crystal & space group & system & measured & theory & remark & result \\
\hline
LiRaF3 & P63/mmc, #194 & - & - & r2SCAN meta-GGA & - & ρ_calc 7.11 g/cc; energy relative to competing phases -21 meV/atom; cohesive energy of the solid 4.87 eV/atom \\
Sr2Hg2SeS3 & Pm, #6 & - & - & HSE06 hybrid DFT & - & theoretical bandgap 3.01 eV \\
RuAsP & Pmn21, #31 & - & RuAsP (phase not stated): optical gap 0.8 eV (298 K, approximate, sintered powder, diffuse reflectance) & HSE06 hybrid DFT & - & theoretical bandgap 0.99 eV \\
LiSrSb & P-6m2, #187 & - & LiSrSb (Pnma): volume 27.29 Å³/atom (diffraction) & r²SCAN+rVV10 & - & volume per atom 28.4 Å³ per atom \\
KHg(CN)2I & Cmcm, #63 & - & - & HSE06 hybrid DFT & - & theoretical bandgap 3.55 eV \\
NaGaBrCl3 & Cm & - & - & r²SCAN+rVV10 & - & ρ_calc 2.86 g/cc; energy relative to competing phases 26 meV/atom; cohesive energy of the solid 3.15 eV/atom \\
Ti2Pd3 & Cmcm, #63 & - & - & r2SCAN meta-GGA & - & theoretical bandgap 0.00 eV \\
Rb2CdTiSe4 & Fddd & - & - & r2SCAN meta-GGA & - & theoretical bandgap 2.28 eV \\
Na2Sr2Hg & P4/mmm, #123 & - & - & r2SCAN meta-GGA & - & ratio of the second-largest to the largest principal plasma energy 0.90 \\
Hg2HfCl6 & C2/m, #12 & - & - & r²SCAN+rVV10 & - & formation enthalpy -1.50 eV/atom \\
KLiSiS3 & P21/c & - & - & r2SCAN meta-GGA & - & volume per atom 24.9 Å³ per atom \\
kesterite Cu2ZnGeS4 & - & - & - & r²SCAN, averaged at 300 K & - & mean hole effective mass m_h* 0.93 m_e \\
Cs2Cu3Se3 & Cm, #8 & - & - & r²SCAN+rVV10 & - & ρ_calc 5.56 g/cc; energy relative to competing phases 47 meV/atom; cohesive energy of the solid 3.44 eV/atom; density of states at the Fermi level 0.42 per eV per atom \\
Rb4Hg3Sn3F18 & C2/m, #12 & - & - & r²SCAN+rVV10 & - & ρ_calc 5.71 g/cc; energy relative to competing phases 13 meV/atom; cohesive energy of the solid 3.78 eV/atom \\
NaBiTe2 & R-3m & temperature: 600, carriers: holes, doping: 19 & - & phonons at Γ and the response to a field (r²SCAN+rVV10) & - & total (electronic + ionic) dielectric constant passed to AMSET 42.0; ħω_po 18 meV \\
Rh5CdZnIn37 & P4, #75 & wavelength: 633, thickness: 10 & - & r2SCAN meta-GGA & - & average C_abs/V of a small sphere in water (λ = 400–700 nm) 11.1 μm² per μm³; average C_abs/V of a small sphere in water (λ = 700–1350 nm) 2.9 μm² per μm³; imaginary part of the interband dielectric function averaged over 800–2500 nm 68.1 \\
Li2IrTlH6 & R-3, #148 & - & - & r²SCAN+rVV10 & - & theoretical smallest direct band-gap energy E_g,dir 2.73 eV \\
MgRh6P4 & P-6m2 & - & - & r²SCAN+rVV10 & - & net magnetization 0.00 Bohr magnetons per atom \\
BaMg2Si2 & I4/mmm & - & - & r²SCAN+rVV10 & - & formation enthalpy -0.42 eV/atom \\
KCu2TaS4 & P2, #3 & - & - & r²SCAN+rVV10 & - & formation enthalpy -0.97 eV/atom \\
russellite Bi2WO6 & - & - & - & r²SCAN, for one domain at 0 K & - & magnitude of the longitudinal piezoelectric coefficient d_33 along c 30.5 pC/N \\
RbIO3 & Cc, #9 & - & - & at 0 K, r²SCAN & - & largest clamped electro-optic coefficient 9.41 pm/V; constant-strain EO figure of merit n³r in the most favorable direction 47.2 pm/V; largest clamped electro-optic figure of merit n³r/ε with ε along the field 8.46 pm/V \\
Pd3Ge & Pbam, #55 & - & - & a learned potential, on a structure that the potential relaxed and DFT didn't & - & MLIP-relaxed volume (no DFT relaxation) 15.05 Å³ per atom; energy of formation ΔE_f from a machine-learned interatomic potential at the geometry optimized with that potential rather than DFT -0.340 eV/atom; machine-learned force field energy above the hull of competing phases (MLFF-optimised geometry, not optimised by DFT) 160 meV/atom \\
NaMoO3F & P21/m, #11 & - & - & the Bethe-Salpeter equation (on r²SCAN's bands) & - & BSE-calculated electron–hole binding energy of the lowest-lying spin-singlet exciton 2.442 eV; E(first bright exciton) − E(S_1) 994 meV; splitting between the lowest singlet and the first non-dark singlet 0.000 meV; total oscillator strength f_tot of the first bright exciton 2.08 per nm³; oscillator strength f of the lowest-energy bright exciton, maximized over light polarization 6.2 per nm³; energy of the lowest singlet exciton relative to the lowest triplet 255.8 meV \\
NaMgF3 & Cmcm & - & - & HSE06 hybrid DFT & - & theoretical bandgap 9.26 eV \\
LaAu & Cmcm & - & - & r2SCAN meta-GGA & - & net magnetization 0.00 Bohr magnetons per atom \\
SrCaPd & Pnma, #62 & - & - & DFT (PBE) & - & bulk modulus 33 GPa; G 13 GPa; E-modulus 35 GPa \\
NdBO3 & Pnma, #62 & - & - & r2SCAN meta-GGA & 4f moments left out & net magnetization 0.00 Bohr magnetons per atom \\
NaWO3F & P21 & - & - & r²SCAN+rVV10 & - & formation enthalpy -2.56 eV/atom \\
ScNbB3 & Cmcm, #63 & - & - & r2SCAN meta-GGA & - & intrinsic resistivity at 300 K 13.5 μΩ-cm \\
TiCuGa2 & P4/mmm, #123 & - & - & r²SCAN+rVV10 & - & volume per atom 14.1 Å³ per atom \\
Nb4C2SCl2 & R3m & - & - & r²SCAN+rVV10 & - & net magnetization 0.00 Bohr magnetons per atom \\